We ran r²SCAN on orthorhombic CdGa₂Bi₂ intermetallic [Cmmm] and found that its theoretical band-gap energy is 0.00 eV.

When tetragonal KSbF₆ [P4₂/mcm] (P = 10 GPa) is calculated with GGA-PBEsol, the theoretical band-gap energy is 5.28 eV.

When rhombohedral sodium iron palladium oxide Na₃Fe₃PdO₈ [R3̄m] is calculated with GGA-PBEsol (remark: not the ground state), the theoretical band-gap energy is 0.00 eV.

When rhombohedral calcium yttrium chromium oxide CaY₂CrO₆ [R3̄] is calculated with LDA, the theoretical band-gap energy is 0.00 eV.

We ran GGA-PBE on monoclinic indium gallium aluminum oxide In₂GaAlO₆ [Cm] and found that its theoretical band-gap energy is 1.84 eV.

We ran HSE06 on orthorhombic AsInS₂Te [Imm2] (remark: doubtful: the step to a band edge, which was taken from another method's bands, may not hold here) and found that its theoretical band-gap energy is 0.63 eV.

We ran GGA-PBE on tetragonal indium scandium aluminum oxide InScAl₂O₆ [I4̄2m] and found that its theoretical band-gap energy is 1.80 eV.

We ran GW (G0W0 from PBE) on W2Se3Te [P3m1] (+1% biaxial strain in the (0001) plane) and found that its theoretical band-gap energy is 1.14 eV.

When ZrO2 [P42/nmc] (+3.6% biaxial strain in the (001) plane, other dimensions held) is calculated with GW (G0W0 from LDA), the theoretical band-gap energy is 5.02 eV. As measured, unstrained ZrO2 (tetragonal, P42/nmc) has a band gap of 5.8 eV.

When tetragonal calcium fluoride CaF₂ [P4₂/mnm] is calculated with GGA-PBE, the theoretical band-gap energy is 6.76 eV. In the lab, CaF2 (Fm-3m) shows a band gap of 12.0 eV.

We ran GGA-PBEsol on monoclinic hafnium zirconium vanadium nitride Hf₂Zr₃VN₆ [C2] and found that its theoretical band-gap energy is 0.00 eV.

We ran GGA-PBEsol on skutterudite IrSb₃ (remark: doubtful: the gap is so narrow that the bands may be crossed or inverted) and found that its theoretical band-gap energy is 0.13 eV.

We ran HSE06@PBE on Ga4N3F3 [C2] and found that its theoretical band-gap energy is 2.59 eV.

We ran HSE06@PBE on Ga2AlN3 [Cm] and found that its theoretical band-gap energy is 3.66 eV. Experimentally, Ga2AlN3 (alloy, P63mc) has a band gap of 4.09 eV (film, photoluminescence peak).

We ran HSE06@PBE on BaCaW2O8 [I-4] (-1.5% biaxial strain in the (001) plane, other dimensions held) and found that its theoretical band-gap energy is 6.10 eV.

We ran rVV10 on tetragonal Na₂SrGeS₄ [I4̄2m] (uniaxial [001] strain of -3%) and found that its theoretical band-gap energy is 2.52 eV. In the lab, unstrained Na2SrGeS4 (trigonal) shows a band gap of 3.8 eV.

When ZrSiO4 [I41/amd] (-1.5% biaxial strain in the (001) plane) is calculated with GGA-PBEsol, the theoretical band-gap energy is 4.82 eV. In the lab, unstrained ZrSiO4 (body-centred tetragonal, I41/amd) shows a band gap of 6.5 eV (approximate experimental value).

We ran LDA on trigonal AlB₃N₃Sb [P3m1] and found that its theoretical band-gap energy is 0.00 eV.

When ScCu2 [P6/mmm] (at 3 GPa) is calculated with AM05, the theoretical band-gap energy is 0.00 eV.

We ran GGA-PBE on TaZr2NbO8 [P-4m2] (at 7.5 GPa) and found that its theoretical band-gap energy is 0.00 eV.

We ran GGA-PBE on rhombohedral PtCoNiPdSi₈ [R3m] and found that its theoretical band-gap energy is 0.00 eV.

We ran HSE06@PBE on rhombohedral aluminum gallium oxide AlGaO₃ [R3̄] ((0001) biaxial strain, ε = +3%) and found that its theoretical band-gap energy is 5.10 eV. Experiment gives AlGaO3 (alloy, R-3c) a band gap of 6.45 eV (film, XPS energy-loss onset).

We ran GGA-PBEsol on NiCuAl2 [P4/mmm] and found that its theoretical band-gap energy is 0.00 eV.

When YIn4N5 [I4/m] (+1.5% biaxial strain in the (001) plane) is calculated with HSE06@PBE, the theoretical band-gap energy is 1.06 eV.

We ran GFN1-xTB (tight binding) on monoclinic W₄S₅Se₃ [Cm] (uniaxial [001] strain of -1%) and found that its theoretical band-gap energy is 1.58 eV.

We ran HSE06@PBE on monoclinic indium gold oxide InAu₇O₄ [C2/m] (+3% biaxial strain in (100), no Poisson relaxation) and found that its theoretical band-gap energy is 1.35 eV.

We ran GW (G0W0 from PBE) on rhombohedral Tl₃AsS₃ [R3m] ((112̄0) biaxial strain, ε = -2%) and found that its theoretical band-gap energy is 1.33 eV.

We ran GGA-PBEsol on Sr2WO4 [I4/mmm] (at 6 GPa) and found that its theoretical band-gap energy is 0.00 eV.

We ran HSE06@PBE on hexagonal tungsten molybdenum telluride WMoTe₄ [P6̄m2] and found that its theoretical band-gap energy is 0.97 eV.

We ran LDA on tetragonal Si₃Sn [P4̄m2] ((001) biaxial strain, ε = +1.6%) and found that its theoretical band-gap energy is 0.24 eV.

We ran r²SCAN+D3(BJ) on trigonal Ga₄TeSe₂S [P3m1] and found that its theoretical band-gap energy is 0.80 eV.

We ran GW (G0W0 from PBE) on B3 AlP (uniaxial [001] strain of +1.5%) and found that its theoretical band-gap energy is 2.22 eV. Measurements on unstrained AlP (F-43m) find a band gap of 2.5 eV (4 K, excitonic edge of the indirect gap).